Simulation summary

Task: estimate the DFT-PBEsol result for YGaN₂ [P3m1] (+1.2% (0001) biaxial strain).
Answer: computed min. direct gap 0.835 eV

Task: estimate the optB88-vdW result for ScCu₂InO₄ [P-3m1].
Answer: computed min. direct gap 1.198 eV

Task: estimate the rev-vdW-DF2 result for tetragonal PbTiO₃.
Answer: computed min. direct gap 2.384 eV

Q: What does GW (G₀W₀@PBE) give for t-HfO₂ (-0.8% (001) biaxial strain)?
A: The computed min. direct gap is 6.438 eV.
In experiments on unstrained HfO2 (phase not stated), the smallest direct gap is 5.9 eV.

Task: estimate the LDA+U result for Lu₂O₃ [P-4m2] (lattice parameters set to Gd₂O₃ values).
Answer: computed min. direct gap 1.192 eV
When unstrained Lu2O3 (cubic, Ia-3) is measured, the band gap is 5.8 eV.

Q: What does DFT-r2SCAN give for a nanosheet of TiSnS₄?
A: The computed min. direct gap is 0.986 eV.

Q: What does DFT-HSE06 give for GeSi₇C₈ [R3m]?
A: The computed min. direct gap is 3.769 eV.

Task: estimate the HSEsol result for In₂GaAs₃ [P3m1].
Answer: computed min. direct gap 0.253 eV

Q: What does HSE06@PBE give for HfSn2O6 [P-3m1]?
A: The computed min. direct gap is 3.744 eV.

Q: What does TPSS give for cubic SrTiO3 [Pm-3m]?
A: The computed min. direct gap is 2.285 eV.
When it is measured, the smallest direct gap is 3.75 eV (cubic perovskite, Γ-Γ).

Task: estimate the HSEsol result for wurtzite CuCl [P6₃mc].
Answer: computed min. direct gap 2.261 eV
Measurements on CuCl (F-43m) find a band gap of 3.3 eV.

Task: estimate the GW (G₀W₀@LDA) result for Sc2AlN3 [P-3m1].
Answer: computed min. direct gap 3.080 eV

Task: estimate the DFT-r2SCAN result for Ba2TiSnO6 [P4/mmm] (+2.4% uniaxial strain along [001], other dimensions held).
Answer: computed min. direct gap 3.149 eV

Task: estimate the HSE06@PBE result for Al₅InSb₆ [P31m].
Answer: computed min. direct gap 1.432 eV

Task: estimate the DFT-PBE result for a nanosheet of WMoO₆.
Answer: computed min. direct gap 2.408 eV

Task: estimate the HSE06@PBE result for FeSi-type RuGe (remark: doubtful: the step to a band edge, which was taken from another method's bands, may not hold here).
Answer: computed min. direct gap 0.343 eV
When it is measured, the band gap is 0.15 eV (B20 cubic, ceramic, electrical resistivity).